Calculated properties

Calculations on InAlO3 (R3m) with r2SCAN meta-GGA yield a calculated energy band gap of 2.9 eV.
Measurements on FeAs (Pnma) find an ordered moment of 0.5 μB (orthorhombic MnP-type, powder, for Fe, 12 K, neutron diffraction). With AM05, we obtain for MnP-type FeAs (Pnma) (remark: not the ground state) a density of states N(E) averaged over approximately EF ± 0.2 eV of 0.813 states/eV per atom, an electron spin polarization in an energy window around EF of -64.38 % and a maximum site-projected spin moment of 0.498 Bohr magnetons.
Calculations on TaNbO5 (Pm) (+1% axial strain in the [001] direction) with GLLB-SC yield a calculated energy band gap of 4.0 eV.
Calculations on AuBiCl4 (Cmmm) with PBE+D3(BJ) (remark: without LO-TO splitting) yield a highest Γ-point phonon frequency of 269 1/cm.
Calculations on Si2CGe (P3m1) (+1.6% axial strain in the [11-20] direction) with DFT-LDA yield a density of states N(E) averaged over approximately EF ± 0.2 eV of 0.174 states/eV per atom.
With DFT (PBE), we obtain for NaHS (P21/m) (+1.8% shear strain between [001] and [010]) a calculated minimum direct band gap of 3.267 eV.
With DFT (PBE), we obtain for PtNiSi2 (Pmc21) (at 5 GPa) a density of states N(E) averaged over approximately EF ± 0.2 eV of 0.241 states/eV per atom.
Measurements on GeO2 (P42/mnm) find a volume of 9.26 Å³/atom (diffraction). With PET-OMAD-S (machine-learned potential), we obtain for alpha-cristobalite germanium(IV) oxide a mean atomic volume of 15 Å^3/atom.
With PBE0@PBE, we obtain for Zn2SSe (P-4m2) a calculated energy band gap of 3.3 eV.
Calculations on NaGaSe2 (I4/mcm) with DFT (PBEsol) yield an E_form of -0.8 eV/atom.
With DFT (PBEsol), we obtain for LiNi3Cu3Ga (Amm2) a mean atomic volume of 11 Å^3/atom.
Calculations on Hf2ZrTiO8 (C222) (+1.5% biaxial strain parallel to (001)) with r2SCAN meta-GGA yield a mean atomic volume of 14 Å^3/atom.
Calculations on ZrPtS2Se2 (P-3m1) with rev-vdW-DF2 yield an E_form of -0.9 eV/atom.
Experiment gives unstrained ZnTe (F-43m) a volume of 28.08 Å³/atom (diffraction). Calculations on zinc telluride (+3% axial strain in the [110] direction) with bond-order (force field) yield a mean atomic volume of 28 Å^3/atom.
Calculations on MgSnS2 (P4/nmm) with rVV10 (remark: without LO-TO splitting) yield a highest Γ-point phonon frequency of 374 1/cm.
With DFT (PBE), we obtain for Sn3SiO8 (Cmmm) (+2% biaxial strain parallel to (100)) an a-axis lattice constant of 6.541 angstrom, a unit cell dimension b of 6.746 angstrom, a c of 6.338 angstrom, a crystallographic density Dx of 6.082 g/cm³, an average nearest-neighbor distance of 1.941 angstrom and a minimum first-shell distance around O of 1.858 angstrom.
With PET-OMAD-S (machine-learned potential), we obtain for Li3BiO4 (Pmn2_1) a lowest zone-centre optic mode frequency (negative when imaginary) of 69.66 1/cm.
Calculations on NiSbTe4 (P2/m) (-1.6% biaxial strain parallel to (010)) with PBE+D3(BJ) yield a distance from Sb to its farthest first-shell neighbor of 3.004 angstrom and a perpendicular strain ε⊥ along the (010) normal of 1.294 %.
Calculations on SiC3 (P-4m2) (+4.5% biaxial strain parallel to (001)) with DFT (PBEsol) yield a mean atomic volume of 8 Å^3/atom.
Calculations on TiTaWCo9 (P4mm) with RPBE yield a density of states N(E) averaged over approximately EF ± 0.4 eV of 0.994 states/eV per atom.
With PET-OMat-S+D3(BJ) (machine-learned potential), we obtain for aluminate sodalite Cd4Al6O12S (-2% axial strain in the [111] direction) a mean atomic volume of 15 Å^3/atom.
In the lab, HfO2 (phase not stated) shows a band gap of 6.0 eV. With WC, we obtain for hafnium(IV) oxide (P4_2/nmc) a calculated energy band gap of 4.6 eV.
Measurements on unstrained CdS (hawleyite, F-43m) find a refractive index of 2.5 (at 589 nm). Measurements on unstrained CdS (zincblende, F-43m) find an electronic permittivity of 5.27. With DFT (PBE), we obtain for zinc-blende cadmium monosulfide (+1.5% biaxial strain parallel to (111)) (remark: doubtful) an average ε∞ of 6.301 and a n_avg (long-wavelength limit, mean over directions) of 2.510.
With MACE-MPA-0 (machine-learned potential), we obtain for CuPt-ordered In2PAs a mean atomic volume of 28 Å^3/atom.